Compound & Symmetry & System & lab value & Functional & Remark & Volume [Å³ per atom] \\
\hline
cadmium metastannate & Cm & - & - & MACE-MPA-0 (machine-learned potential) & - & 13 \\
6H-zinc sulphide & - & +1.6% equibiaxial strain in (0001) & unstrained ZnS (10-layer polytype, P63mc): volume = 19.76 Å³/atom (diffraction) & PBEsol & - & 20 \\
Ta$_3$Al$_5$ & Pmmm & -1.2% equibiaxial strain in (010) & - & PBE & - & 16 \\
VHfCN & I-4m2 & - & - & SevenNet-0 (machine-learned potential) & - & 11 \\
YScN$_2$ & C2/m & - & - & PET-MAD-S 1.6+D3(BJ) (machine-learned potential) & - & 13 \\
GeZrO$_4$ & Pmmn & - & GeZrO4 (I41/a): volume = 10.41 Å³/atom (diffraction) & PBE & - & 11 \\
Y$_2$InGaO$_6$ & P-6m2 & under uniaxial strain of +1% in the [11-20] direction & - & MACE-MPA-0 (machine-learned potential) & - & 14 \\
ScGaO$_3$ & R3c & - & - & PBEsol & - & 11 \\
LaSi$_2$TaO$_8$ & I-4m2 & under 7.5 GPa & - & r2SCAN & - & 11 \\
wurtzite GaN & P63mc & - & volume = 11.52 Å³/atom (diffraction) & PET-OMat-S (machine-learned potential) & - & 12 \\
SbB7N8 & Cm & +0.75% uniaxial strain along [010] & - & GFN1-xTB (tight binding) & - & 11 \\
Ba$_2$ZrSnO$_6$ & P4/mmm & - & - & rigid-ion Morse (force field) & - & 14 \\
Ta$_2$MoN$_3$ & P-6 & - & - & vdW-DF2 & - & 12 \\
TiSn$_3$S$_2$Se$_6$ & P3m1 & under 3 GPa & - & LDA & - & 22 \\
Sn$_2$GeSiS$_8$ & Pmmm & - & - & SevenNet-0 (machine-learned potential) & doubtful: it relaxed to a cell whose proportions differ from the given one's by over 8% & 23 \\
ordered Mg$_{0.5}$Cd$_{0.5}$S & P3m1 & under uniaxial strain of +3% in the [11-20] direction & - & BLYP & - & 26 \\
zinc-blende indium(III) phosphide & F-43m & - & volume = 25.27 Å³/atom (diffraction) & PET-OMAD-S (machine-learned potential) & - & 25 \\
Mo$_3$TlTe$_3$ & P6$_3$/m & under uniaxial strain of -1.5% in the [11-20] direction & unstrained Mo3TlTe3 (P63/m): volume = 25.20 Å³/atom (diffraction) & PBEsol & - & 25 \\
TiAlO₃ & R3c & - & - & PBEsol & - & 9 \\
In5P4Sb & I-4 & - & - & GFN1-xTB (tight binding) & - & 28 \\
WS2 & P63/mmc & +3% biaxial strain in the (0001) plane & unstrained WS2 (P63/mmc): volume = 17.68 Å³/atom (diffraction) & SevenNet-l3i5+D3(BJ) (machine-learned potential) & - & 18 \\
CSi$_5$ & Imm2 & under 2 GPa & - & GFN1-xTB (tight binding) & - & 17 \\
Sn$_3$CGe$_2$ & P3m1 & - & - & PBE & - & 25 \\
ScCdInO$_4$ & R3m & under 2.5 GPa & - & LDA & - & 13 \\